rhombohedral KCa3Pd8 (space group R3m, rhombohedral) / DFT (r2SCAN) / ρ(300 K) for 8 nm × 8 nm wire (r2SCAN, SOC-corrected where applicable) 45.7 μΩ cm / electron momentum relaxation time at room temperature (Drude model) 22.68 fs / phonon-limited resistivity at 77 K from the Ziman formula (r2SCAN, including any spin-orbit correction) 4.59 μΩ cm / plasma energy ħω_p (r2SCAN) 3.12 eV / relative increase in electron-phonon resistivity with temperature at room temperature in r²SCAN (spin-orbit correction included, if any) 0.344 % per K / r2SCAN electrical resistivity anisotropy ratio (max/min, including any SOC correction) 1.16
Sc3InN2 (space group P63/mmc), (10-11) surface / DFT (r2SCAN) / surface energy γ 1.49 J m⁻²
SrS2 (space group I4/mcm) / r²SCAN+rVV10 / net magnetic moment μ 0.00 Bohr magnetons per atom
Ag2GeS3 (space group P21/c) / hybrid DFT (HSE06) / calculated bandgap 2.03 eV [measured: Ag2GeS3 (Cmc21): band gap = 1.98 eV (optical absorption edge)]
zircon-type ScVO4 (space group I41/amd), temperature: 300, grain: 20, mass of: Sc, mass: 88.9 / Boltzmann equation in PET-MAD, on a structure that the potential relaxed and DFT didn't, with Sc's mass set to 88.9 / average lattice thermal conductivity at room temperature for a grain size of 20 nm (BTE, machine-learning potential, atomic mass of one element changed) 2.53 W/mK
tetragonal CuAlGeS4 (space group I-4, tetragonal), (100) slab / DFT (r2SCAN) / surface energy γ 0.58 J m⁻²
Be2PbGeAs4 (space group I-4) / DFT (r2SCAN) / bulk modulus B 68 GPa
HgBeSe2 (space group I-42d) / DD-r²SCANH with spin-orbit coupling / calculated bandgap 1.95 eV
orthorhombic BaSbF5 (space group Pbcm, orthorhombic) / r²SCAN+rVV10 / net magnetic moment μ 0.00 Bohr magnetons per atom
cubic AgBC4N4 (space group P-43m, cubic) / DFT (r2SCAN) (remark: without LO-TO splitting) / highest optical phonon frequency at Γ 2321 cm-1
half-Heusler MgCuSb (space group F-43m) / DFT (r2SCAN) / rms Fermi velocity 5.91 10⁵ m/s / plasma frequency along the a axis 2.22 eV / ω_p (E ∥ b) 2.22 eV / plasma frequency ω_p along c 2.22 eV
triclinic LiAg3O4 (space group P-1, triclinic), temperature: 300 / Boltzmann equation in r²SCAN (remark: without scattering by electrons; metallic, and in good metals electrons carry most of the heat; the lattice part leaves out scattering by electrons, so may be too high) / isotropic average of the lattice thermal conductivity tensor at room temperature (Boltzmann transport, r2SCAN meta-GGA) 6.22 W/mK / lowest directional κ_L at room temperature (r2SCAN) 5.03 W/mK / r2SCAN Boltzmann-transport lattice thermal conductivity anisotropy (highest/lowest direction) at room temperature 1.48